LDA gives an ultrathin sheet of BN [P-6m2] (layer count 3) a computed bandgap energy of 4.27 eV. When BN (P-6m2) is measured, the optical gap is 5.83 eV (film, 1 layer, UV-vis absorption).